Calculated properties

| formula | space group | method | V/N [Å³ per atom] | lab value |
|---|---|---|---|---|
| orthorhombic RuYB₂ | Pnma, #62 | r²SCAN | 12.4 | - |
| tetragonal ZnNa₃H₅ | I4/mcm, #140 | r²SCAN | 12.3 | - |
| Cs2IrF6 | P-3m1 | r²SCAN | 18.7 | volume = 18.78 Å³/atom (296 K, diffraction) |
| orthorhombic LuRbF₄ | Cmcm, #63 | HSE06 | 20.2 | - |
| hexagonal SrNaSb | P6̄2m, #189 | BEEF-vdW | 32.9 | - |
| tetragonal lithium metaborate | P4₁2₁2, #92 | PBE | 7.5 | LiBO2 (P21/c): volume = 9.26 Å³/atom (diffraction) |
| triclinic TcAsP₃ | P1̄, #2 | r²SCAN | 16.8 | - |
| NaHf2VF11 | C2/m | r2SCAN+U | 14.3 | volume = 14.25 Å³/atom (diffraction) |
| orthorhombic CoAsTe | Pmn2₁, #31 | r2SCAN+rVV10 | 18.2 | - |
| monoclinic SbBr₃Cl₆ | C2, #5 | r2SCAN+D4 | 38.3 | - |
| orthorhombic Hg₂MgCa₆ | Immm, #71 | r²SCAN | 34.0 | - |
| LaF2 | Fm-3m | PBE | 17.2 | - |
| tetragonal Cu₂TlTe₂ | I4/mmm, #139 | r2SCAN+rVV10 | 24.4 | - |
| monoclinic BiNaO₂ | C2/c, #15 | r2SCANh | 15.5 | volume = 15.60 Å³/atom (diffraction) |
| orthorhombic phosphorus oxynitride | Fmm2, #42 | r2SCAN+rVV10 | 15.4 | - |
| Ba2MnTcO6 | P63mc | r²SCAN | 13.3 | - |